Computed values

LAK gives WSb2 (space group Pa-3, no. 205) a formation energy per atom of 0.95 eV atom⁻¹. PBEsol predicts that In4Ga2P5As (space group P3m1, no. 156) (+1.5% axial strain in the [1-100] direction) has an average volume per atom of 24.2 Å3/atom. r²SCAN gives Au2Cu3NiIn2 (space group Amm2) a mass density of 11.87 g/cm3, an average nearest-neighbour interatomic distance of 2.663 Å, a lattice parameter along the a axis of 4.436 Å, a b-axis length of 5.594 Å, a c of 9.844 Å and an avg. NN distance at the In site (12 neighbors) of 2.802 Å. r²SCAN gives CaMgPd2Si2 (space group P-3m1, no. 164) a lattice parameter along the a axis of 4.235 Å, a c of 7.040 Å, a mass density of 5.063 g/cm3, an average nearest-neighbour interatomic distance of 2.626 Å, a minimum first-shell coordination distance d_min of Mg of 2.742 Å and a distance from magnesium to the furthest atom in its first coordination sphere of 2.848 Å. optPBE-vdW predicts that Mn3Co4Si (space group I4/mmm, no. 139) has a net magnetic moment μ of 1.62 Bohr magnetons per atom. PET-OMat-S (machine-learned potential) gives CsAgS3 (space group C2/c, no. 15) (-1% biaxial strain parallel to (001)) an average volume per atom of 30.5 Å3/atom. PBEsol predicts that LiIn2AsS2 (space group I-4m2, no. 119) has a computed E_gap of 0.65 eV. SCAN gives TaW2N3 (space group R32, no. 155) a formation energy per atom of -0.51 eV atom⁻¹. r2SCAN+SOC gives LiNbIrAl (space group P-42m, no. 111) (-0.8% biaxial strain parallel to (100)) a D(E) averaged from about 0.4 eV below to about 0.4 eV above EF of 0.185 states/eV per atom. rSCAN gives ordered Sn0.375Si0.625C (space group P3m1, no. 156) a computed E_gap of 0.00 eV. WC gives SiGa (space group I-4m2) (remark: doubtful) a mean Fermi speed of 11.69 10⁵ m/s. PET-MAD-S 1.6 (machine-learned potential) predicts that Li3Cu7 (space group C2/m) has a lowest Γ-point phonon frequency excluding acoustic modes (imaginary reported as negative) of 79.05 cm⁻¹. r²SCAN gives Pt2Al (space group Pnma, no. 62) (-1.2% biaxial strain parallel to (010)) a lattice parameter along the a axis of 5.349 Å, a b-axis length of 4.129 Å, a c of 7.846 Å, a mass density of 15.99 g/cm3, an average nearest-neighbour interatomic distance of 2.545 Å and a minimum first-shell coordination distance d_min of Al of 2.545 Å. In experiments on unstrained Sn2TiO4 (P42/mbc), the band gap is 1.5 eV (powder, surface photovoltage spectroscopy). HSE06 predicts that Sn2TiO4 (space group P42/mbc, no. 135) (+3% axial strain in the [110] direction) has a computed E_gap of 2.03 eV. rVV10 predicts that C23H11F5O2S2 (space group P-1, no. 2) has a distance from carbon to the furthest atom in its first coordination sphere of 1.533 Å. PBEsol predicts that MgZn2F6 (space group P-31m, no. 162) has a lowest Γ-point phonon frequency excluding acoustic modes (imaginary reported as negative) of 79.36 cm⁻¹, an average high-frequency dielectric constant of 2.390, a direction-averaged n(0) of 1.546 and a Δn (ne − no) of -0.048. r2SCAN+D3(BJ) predicts that WSnS2Se2 (space group R3m, no. 160) has a formation energy per atom of -0.37 eV atom⁻¹. PET-OMat-S (machine-learned potential) gives Ni2AuAgSb4 (space group P2/m, no. 10) a bulk modulus B0 of 88 GPa. PBE0 gives HfZrSnS3Se3 (space group Cm) (on the lattice of HfZrTiS3Se3) a computed direct gap Eg,dir of 2.039 eV and a median optical excitation energy of 5.810 eV. r2SCAN+rVV10 predicts that FeNb2TeS5 (space group Cm) has a formation energy per atom of -0.90 eV atom⁻¹. MACE-MPA-0 (machine-learned potential) gives TlPrCdSe3 (space group Cmcm, no. 63) a lowest Γ-point phonon frequency excluding acoustic modes (imaginary reported as negative) of 12.78 cm⁻¹. PBEsol gives IrCr2SbO8 (space group Cmmm, no. 65) an average volume per atom of 10.4 Å3/atom. r²SCAN predicts that Sr3Cu2Fe2O5S2 (space group I4/mmm, no. 139) (-1% biaxial strain parallel to (001)) has a net magnetic moment μ of 0.67 Bohr magnetons per atom. PET-OMat-S (machine-learned potential) gives ScIr2In (space group Fm-3m, no. 225) a formation energy per atom of -0.62 eV atom⁻¹. LDA gives Ge7Sn (space group P-43m) a ν_VRH of 0.212, an empirical Vickers hardness estimate of 7.200 GPa, a longitudinal acoustic velocity (polycrystalline average) of 4.821 km s⁻¹, a speed of sound (shear waves, polycrystal) of 2.914 km s⁻¹ and an elastic-constant Debye temperature TD of 336.4 K. HSE06 predicts that SnPbSSe (space group Pmmn) (remark: doubtful: it includes the strain energy of another functional's geometry) has a formation energy per atom of -0.45 eV atom⁻¹. MACE-MPA-0 (machine-learned potential) predicts that Ba2Lu2O5 (space group Ima2) (+1.5% biaxial strain in the (100) plane, other dimensions held) has a strain energy per atom of 5.112 meV/atom and an avg. in-plane stress (+ = tension) of 2.904 GPa. HSE06+D3(BJ) gives C16H4Cl4N4 (space group P-1, no. 2) (-0.5% biaxial strain parallel to (010)) a CBM effective mass of 3.56 m0. PBEsol predicts that HfMnIrRh (space group F-43m, no. 216) has a bulk modulus B0 of 212 GPa. LDA predicts that TiInCl6 (space group R-3) has a computed E_gap of 0.00 eV. HSE06+D3 predicts that C4H10N4O2 (space group P21/c) (remark: doubtful) has a CBM effective mass of 2.71 m0. PBEsol predicts that BaFePtP2 (space group F222) (-1.5% uniaxial strain along [110]) has a D(E) averaged from about 0.4 eV below to about 0.4 eV above EF of 0.666 states/eV per atom, a maximum site-projected spin moment of 1.350 μ_B, a strain energy per atom of 1.261 meV/atom and a σ (uniaxial, tension positive) of -1.164 GPa.